[DFT (PBEsol)] YPd3Al2 (space group P6/mmm) (remark: without LO-TO splitting): highest phonon wavenumber at q = 0 (without LO–TO splitting) = 366 cm⁻¹
[DFT (PBEsol)] Cd2Zn2S3Se (space group Pm), on the lattice of Mg2Zn2S3Se (remark: without LO-TO splitting): highest phonon wavenumber at q = 0 (without LO–TO splitting) = 334 cm⁻¹
[DFT (PBEsol)] PtAu2Cu (space group Cmmm) (remark: without LO-TO splitting): highest phonon wavenumber at q = 0 (without LO–TO splitting) = 203 cm⁻¹
[SevenNet-0 (machine-learned potential)] MgNi2Sb (space group Fm-3m) (remark: without LO-TO splitting): highest phonon wavenumber at q = 0 (without LO–TO splitting) = 270 cm⁻¹
[GFN1-xTB (tight binding)] ordered In0.6Ga0.4P (space group I-4m2) (remark: without LO-TO splitting): highest phonon wavenumber at q = 0 (without LO–TO splitting) = 371 cm⁻¹
[GFN1-xTB (tight binding)] Ti2N (space group Cmcm) (remark: doubtful: it relaxed to a cell whose proportions differ from the given one's by over 8%; without LO-TO splitting): highest phonon wavenumber at q = 0 (without LO–TO splitting) = 353 cm⁻¹
[DFT (PBEsol)] LaZnSi (space group P-6m2), (0001) biaxial strain, ε = +1% (remark: without LO-TO splitting): highest phonon wavenumber at q = 0 (without LO–TO splitting) = 312 cm⁻¹
[DFT (PBEsol)] SrZnGa4 (space group P6/mmm) (remark: without LO-TO splitting): highest phonon wavenumber at q = 0 (without LO–TO splitting) = 184 cm⁻¹
[PET-OMAD-S (machine-learned potential)] In3Al3P2Sb4 (space group P3m1), external pressure of 6 GPa (remark: without LO-TO splitting): highest phonon wavenumber at q = 0 (without LO–TO splitting) = 450 cm⁻¹
[DFT-LDA] rock-salt PbSe, +6.75% shear, axes [110] and [001] (remark: without LO-TO splitting): highest phonon wavenumber at q = 0 (without LO–TO splitting) = 73 cm⁻¹; vs measured: unstrained PbSe (NaCl type, Fm-3m): zone-centre TO phonon = 44 cm⁻¹ (77 K)
[PET-OMAD-S (machine-learned potential)] CuAgBi (space group P63mc), at the lattice parameters of CuInBi (remark: without LO-TO splitting): highest phonon wavenumber at q = 0 (without LO–TO splitting) = 175 cm⁻¹
[DFT (PBEsol)] ZrTiCu (space group I4mm) (remark: without LO-TO splitting): highest phonon wavenumber at q = 0 (without LO–TO splitting) = 262 cm⁻¹
[r2SCAN meta-GGA] HfPd5 (space group Cmmm) (remark: without LO-TO splitting): highest phonon wavenumber at q = 0 (without LO–TO splitting) = 201 cm⁻¹
[DFT (PBEsol)] W3Nb (space group Cmcm) (remark: without LO-TO splitting): highest phonon wavenumber at q = 0 (without LO–TO splitting) = 263 cm⁻¹
[DFT-LDA] TaAu (space group Pmmn) (remark: without LO-TO splitting): highest phonon wavenumber at q = 0 (without LO–TO splitting) = 175 cm⁻¹
[MACE-MPA-0 (machine-learned potential)] Mg6RuIn2 (space group P-62m) (remark: without LO-TO splitting): highest phonon wavenumber at q = 0 (without LO–TO splitting) = 229 cm⁻¹
[r²SCAN+rVV10] rhombohedral graphite (C) (space group R-3m), at 4 GPa (remark: without LO-TO splitting): highest phonon wavenumber at q = 0 (without LO–TO splitting) = 1602 cm⁻¹; vs measured: C (diamond, Fd-3m) at ambient pressure: highest zone-centre phonon = 1332 cm⁻¹ (single crystal, Raman)
[DFT (PBEsol)] Pb5SnS2Te4 (space group Pm), (100) biaxial strain, ε = -2.4% (remark: without LO-TO splitting): highest phonon wavenumber at q = 0 (without LO–TO splitting) = 186 cm⁻¹
[r2SCAN meta-GGA] KTl2InBr4 (space group P2/m), (100) biaxial strain, ε = -0.8% (remark: without LO-TO splitting): highest phonon wavenumber at q = 0 (without LO–TO splitting) = 120 cm⁻¹
[MACE-MPA-0 (machine-learned potential)] SbGaSO6 (space group P312) (remark: without LO-TO splitting): highest phonon wavenumber at q = 0 (without LO–TO splitting) = 662 cm⁻¹
[DFT-LDA] AlNbO4 (space group F-43m), external pressure of 8 GPa (remark: without LO-TO splitting): highest phonon wavenumber at q = 0 (without LO–TO splitting) = 1149 cm⁻¹
[CHGNet 0.3.0+D3(BJ) (machine-learned potential)] γ-CsPbI3 (space group Pnma), under uniaxial strain of -0.8% in the [100] direction (remark: without LO-TO splitting): highest phonon wavenumber at q = 0 (without LO–TO splitting) = 92 cm⁻¹
[DFT-LDA] Zn2SiGeSe6 (space group R3), +1.5% uniaxial strain along [0001] (remark: without LO-TO splitting): highest phonon wavenumber at q = 0 (without LO–TO splitting) = 370 cm⁻¹
[r²SCAN+D3(BJ)] YAuSTe (space group R-3m) (remark: without LO-TO splitting): highest phonon wavenumber at q = 0 (without LO–TO splitting) = 283 cm⁻¹
[DFT (PBEsol)] CaNb2O6 (space group C2/m), (001) biaxial strain, ε = -1% (remark: without LO-TO splitting): highest phonon wavenumber at q = 0 (without LO–TO splitting) = 848 cm⁻¹; vs measured: unstrained CaNb2O6 (Pbcn): highest zone-centre phonon = 904 cm⁻¹ (powder, FT-Raman at room temperature)
[r2SCAN meta-GGA] paratellurite (TeO2), under uniaxial strain of +2.4% in the [100] direction (remark: without LO-TO splitting): highest phonon wavenumber at q = 0 (without LO–TO splitting) = 779 cm⁻¹; vs measured: unstrained TeO2 (P43212): highest zone-centre phonon = 786 cm⁻¹ (single crystal, 85 K, Raman scattering)
[DFT (PBEsol)] NH4At (space group Imm2), (001) biaxial strain, ε = -1% (remark: without LO-TO splitting): highest phonon wavenumber at q = 0 (without LO–TO splitting) = 3251 cm⁻¹
[rev-vdW-DF2] CuIn3N2S2 (space group P-4m2) (remark: without LO-TO splitting): highest phonon wavenumber at q = 0 (without LO–TO splitting) = 490 cm⁻¹
[PET-OMat-S+D3(BJ) (machine-learned potential)] ordered Sc0.75Ga0.25N (space group I4/mmm), external pressure of 7.5 GPa (remark: without LO-TO splitting): highest phonon wavenumber at q = 0 (without LO–TO splitting) = 600 cm⁻¹
[MACE-MPA-0 (machine-learned potential)] ZrTiSi (space group I4/mmm) (remark: without LO-TO splitting): highest phonon wavenumber at q = 0 (without LO–TO splitting) = 315 cm⁻¹
[HSE06 hybrid DFT] γ-TiAl (space group P4/mmm), +2.4% shear strain between [001] and [110] (remark: without LO-TO splitting): highest phonon wavenumber at q = 0 (without LO–TO splitting) = 306 cm⁻¹
[HSE06 hybrid DFT] Ba2CdIn (space group Fm-3m) (remark: without LO-TO splitting): highest phonon wavenumber at q = 0 (without LO–TO splitting) = 88 cm⁻¹